SnGe2 in C2/m | DFT-PBEsol | unit cell dimension a: 13.95 Å | unit-cell parameter b: 4.218 Å | c-axis length: 5.983 Å | ρ_calc: 5.504 g cm⁻³ | ⟨d_NN⟩: 2.519 Å | angle β between the conventional lattice vectors a and c: 115.1 °
vacancy-ordered double perovskite cesium hexachlorotitanate, 1.5 GPa | DFT-PBE | cell volume per atom: 30 Å3/atom [observed: Cs2TiCl6 (Fm-3m) at ambient pressure: volume 29.64 Å³/atom (diffraction)]
Na3V3RhO8 in C2/m | PBE+U | unit cell dimension a: 10.33 Å | unit-cell parameter b: 6.139 Å | c-axis length: 6.457 Å | angle β between the conventional lattice vectors a and c: 122.0 °
NiAs-type chromium monotelluride, shear strain of +5.4% between the [1-100] and [0001] directions | DFT-PBE | DOS within ~0.2 eV of E_F: 0.565 states/eV per atom | spin polarization near the Fermi level: 43.21 % | maximum local spin moment: 3.366 μ_B | strain-induced change in total energy: 6.022 meV/atom | shear stress component: 1.521 GPa [observed: unstrained CrTe (NiAs type, P63/mmc): ordered moment 2.45 μB (for Cr)]
VNbO4 in Cmmm, +0.5% biaxial strain in the (001) plane | DFT-PBE | net spin moment: 0.3 μB per atom
Ag2CdMnCl6 in R3 | TPSS | maximum local spin moment: 4.370 μ_B
In4AlP5 in Imm2 | DFT-PBE | average electron effective mass: 0.07 m_e
Zr3Ni3Sb4 in I-43d, 2.5 GPa | PET-OMAD-S (machine-learned potential) | cell volume per atom: 18 Å3/atom [observed: Zr3Ni3Sb4 (I-43d) at ambient pressure: volume 18.60 Å³/atom (295 K, diffraction)]
CoNiRuAl in I-4m2 | DFT-PBEsol | ΔE_f: -0.2 eV atom⁻¹
HfSnO4 in Cmmm | GW (G0W0 from LDA) | calculated band gap E_g: 4.2 eV
InGaAsSb in Pmm2 | PET-OMAD-S (machine-learned potential) | elastic Debye temperature θ_D: 229.1 K
Mg7ZnO8 in Cmmm, -2.25% [100] uniaxial strain, lateral dimensions fixed | DFT (LDA) | average electron effective mass: 0.37 m_e